First-principles data

formula	symmetry	theory	remark	result	measured
BiSbTeS2	R3m	hybrid DFT (HSE06)	-	theoretical E_g^dir 1.13 eV	-
KSi2N3	Cmc21, no. 36	hybrid DFT (HSE06)	-	theoretical E_g^dir 5.49 eV; density ρ 3.40 g cm⁻³; formation energy with respect to competing phases 32 meV atom⁻¹	-
KNaLuF5	Ama2	hybrid DFT (HSE06)	-	theoretical E_g^dir 8.49 eV	-
K3NaPb4O6	R3, no. 146	DFT (r2SCAN)	-	theoretical E_g^dir 2.02 eV	-
BaBeCl4	C2/m, no. 12	r²SCAN+rVV10	-	theoretical E_g^dir 6.12 eV	-
In2AlAsSe3	P3m1, no. 156	HSE06+D3	-	theoretical E_g^dir 1.03 eV; density ρ 5.42 g cm⁻³; formation energy with respect to competing phases 80 meV atom⁻¹	-
NaHg2InO4	C2/m, no. 12	hybrid DFT (HSE06)	-	theoretical E_g^dir 2.92 eV	-
RbSn2F5	Imm2, no. 44	hybrid DFT (HSE06)	-	theoretical E_g^dir 4.51 eV	-
Te3O5F2	P21, no. 4	hybrid DFT (HSE06)	-	theoretical E_g^dir 4.43 eV; theoretical SOC-corrected band gap 4.18 eV	-
CsTe2O6	R-3m	DFT (r2SCAN)	-	theoretical E_g^dir 0.96 eV	band gap = 1.36 eV (powder, diffuse reflectance)
Ho2Ge2O7	P41212	hybrid DFT (HSE06)	4f levels left out	theoretical E_g^dir 5.78 eV	-
BaSr2SiO	Imma, no. 74	hybrid DFT (HSE06)	-	theoretical E_g^dir 0.55 eV	-
WSb2O6	Pc, no. 7	hybrid DFT (HSE06)	-	theoretical E_g^dir 2.74 eV; theoretical SOC-corrected band gap 2.64 eV	WSb2O6 (P-1): band gap = 2.38 eV (nanostructure, UV-vis absorption edge of a suspension)
Tl3NbO4	P63, no. 173	hybrid DFT (HSE06)	-	theoretical E_g^dir 2.88 eV; theoretical SOC-corrected band gap 2.71 eV	-
CrN	P63/mmc	hybrid DFT (HSE06)	-	theoretical E_g^dir 2.46 eV	-
Hg3As2O2F8	P-1, no. 2	hybrid DFT (HSE06)	-	theoretical E_g^dir 0.89 eV	-